DFT results

Compound, Symmetry, System, Method, Remark, Result, expt.
MgVGaO4, "Imma, No. 74", -, r2SCAN+rVV10, doubtful: it includes the strain energy of another functional's geometry, formation energy -2.7 eV/atom, -
InSe, -, sheet, DFT-PBEsol, -, computed band gap 1.7 eV, -
Pt2NbS6, "C2/m, No. 12", -, DFT-HSE06, -, density of states within about 0.2 eV of the Fermi level 0.291 states/eV per atom, -
ordered Al0.25Ga0.75P0.5As0.5, "R3m, No. 160", -, DFT (LDA), -, volume 21 Å³/atom, -
Si2PN3, P21, -, DFT (LDA), -, mean electron effective mass 0.54 m_e, -
columbite-type tin dioxide, -, -1.5% equibiaxial strain in (100), SCAN, -, volume 12 Å³/atom, unstrained SnO2 (P42/mnm): volume = 11.97 Å³/atom (diffraction)
SrPtO3, "P6_322, No. 182", -, r2SCAN+D3(BJ), -, formation energy -1.7 eV/atom, -
cinnabar-type mercury selenide, -, strained +1.2% in shear between [11-20] and [1-100], DD-r2SCANH, -, computed band gap 1.4 eV, unstrained HgSe (F-43m): band gap = 0.0 eV (zero-gap material)